DFT results

* zinc-blende GaAs (space group F-43m), +4.5% biaxial strain parallel to (001): PBEsol on HSE06 bands + SOC direction-averaged μe at 300 K 13380 cm²/(V s), electron mobility μn (avg. in strained plane, T = 300 K) 12160 cm²/(V s), electron mobility μe normal to the strain plane at 300 K 15820 cm²/(V s), directionally averaged hole mobility at 300 K 1699 cm²/(V s), average hole mobility in the strained plane at 300 K 924.1 cm²/(V s), hole mobility perpendicular to the strained plane at 300 K 3248 cm²/(V s); vs observed: unstrained GaAs (F-43m): hole mobility = 400 cm²/(V s) (bulk); unstrained GaAs (zinc blende, F-43m): electron mobility = 0.85 m²/(V s) (298 K)
* epsilon-HfH2 (space group I4/mmm): PBE volume 8.7 Å^3/atom; vs observed: volume = 8.77 Å³/atom (diffraction)